DFT results

## tetragonal trizinc diphosphide, geometry optimized with r2SCAN
G0W0@r²SCAN results
calculated Eg (direct): 1.25 eV
measured: band gap = 1.5 eV

## szomolnokite (FeSO₄·H₂O) in C2/c
vdW-DF2 results
spin magnetic moment of Fe: 3.35 μ_B

## eulytite (bismuth orthosilicate)
RPBE results
C33: 96.2 GPa
C44: 43.0 GPa
C66: 43.0 GPa

## Bi4GeTe7 in P-3m1
optB88-vdW results
V/N: 34 Å3/atom

## CsCl-type PdSc
MS2 results
lattice parameter along the a axis: 3.288 Å
measured: a = 3.283 Å (diffraction)

## wolframite-type manganese(II) molybdate
PBEsol results
remark: in its own antiferromagnetic order
net spin moment: 0.0 Bohr magnetons per atom

## alpha-trilithium nitride
vdW-DF-cx results
calculated Eg (direct): 1.20 eV

## potassium tantalum oxide in Pm3̄m
revTPSS results
V/N: 13 Å3/atom
measured: volume = 12.69 Å³/atom (298 K, diffraction)

## Y-211 (Y-211)
PBE0 results
V/N: 14 Å3/atom
measured: volume = 13.65 Å³/atom (diffraction)

## BaV₂O₆·H₂O in P2₁2₁2₁
r²SCAN+rVV10 results
C33: 36.7 GPa
C44: 20.4 GPa
C66: 27.9 GPa

## Mo2N in I41/amd
r²SCAN+rVV10 results
V/N: 12 Å3/atom
measured: volume = 11.76 Å³/atom (diffraction)

## cubic RbBH4 in F-43m
LDA results
C33: 48.3 GPa
C44: 5.8 GPa
C66: 5.8 GPa

## cerium hexaboride in Pm3̄m
PBE results
V/N: 10 Å3/atom
measured: volume = 10.14 Å³/atom (298 K, diffraction)

## 1T-vanadium(IV) selenide in P3̄m1
r²SCAN+rVV10, harmonic results
remark: without LO-TO splitting
ω_max(Γ): 315 1/cm

## chromite (FeCr₂O₄)
r²SCAN+rVV10 results
cohesive energy (Ec): 5.58 eV per atom

## CeNaP₂Se₆ in P2₁/c
BLYP results
calculated band gap: 0.4 eV

## pyrite-type nickel disulphide in Pa3̄
RPBE results
G_iso: 47.7 GPa
isotropic modulus of elasticity E: 119 GPa
ν_iso: 0.250
C11: 133 GPa
C12: 52.8 GPa
C13: 52.8 GPa

## ZnTm₂BaO₅ in Pnma
HSEsol results
lattice parameter along the a axis: 12.053 Å
b: 5.584 Å
c lattice constant: 6.908 Å
measured: a = 12.258, b = 5.684, c = 7.01 Å (diffraction, on the paper's own axes)

## orthorhombic LaScO3 in Pnma
rVV10 results
lattice parameter along the a axis: 5.851 Å
b: 8.161 Å
c lattice constant: 5.723 Å
measured: a = 5.794, b = 8.095, c = 5.678 Å (295 K, on the paper's own axes)

## dolomite (calcium magnesium dicarbonate)
vdW-DF3-opt2 results
enthalpy of formation: -2.3 eV per atom
measured: formation enthalpy = -556 kcal/mol, or -2.41 eV/atom (298 K)

## Gd2O3 in Ia-3
optB86b-vdW results
net spin moment: 0.0 Bohr magnetons per atom

## cotunnite (lead dichloride) in Pnma
SCAN results
enthalpy of formation: -1.3 eV per atom
measured: formation enthalpy = -359.5 kJ/mol, or -1.242 eV per atom (at 298 K)

## trirhenium nonachloride in R3̄m
revPBE+D3 results
enthalpy of formation: -0.7 eV per atom
measured: formation enthalpy = -264 kJ/mol (298 K)

## FeTe₂O₅Br in P2₁/c
r²SCAN0 results
characteristic Debye temperature Θ: 250 K